tetragonal Ni2PtSc3 (P4/mmm), (101) facet, 12.0 Å film | r²SCAN | mean density of states in a window of roughly ±0.2 eV centred on EF: 0.656 states/eV per atom
orthorhombic silver tetrathiophosphate (Pmn21), Ca substituting for Ag (site 2 of 2), 1 in 12 | HSE | calculated width of the largest electronic gap close to EF: 1.986 eV | calculated E_LUMO − E_HOMO: 0.000 eV [measured: undoped Ag3PS4 (Pmn21): band gap = 2.43 eV (powder, diffuse reflectance)]
orthorhombic Zn6TiZr5 (Cmmm), (010) facet, 20.7 Å film | r²SCAN | mean distance to the closest neighbouring atom: 2.801 angstrom | vertical distance between the film's topmost and bottommost nuclei: 18.73 angstrom | smallest interatomic separation: 2.744 angstrom
cubic ordered Ba0.75Sr0.25Au (Im-3m) | GGA-PBEsol | mean density of states in a window of roughly ±0.4 eV centred on EF: 0.707 states/eV per atom
hexagonal Ni3Mg2As (P63/mmc), In substituting for Mg, 1 in 12 | r²SCAN | mean density of states in a window of roughly ±0.4 eV centred on EF: 0.490 states/eV per atom
tetragonal Ag2Nb3 (I4/mmm), (110) facet, 9.5 Å film | GGA-PBEsol | WF: 4.57 eV
orthorhombic CdGeAsP (I212121) | r²SCAN | average distance from As to its 4 nearest neighbors: 2.533 angstrom
PdCuSn2 (P-3m1), (11-20) surface, 8.2 Å film | MACE-MPA-0 (machine-learned potential) | γ_surf: 0.76 J/m2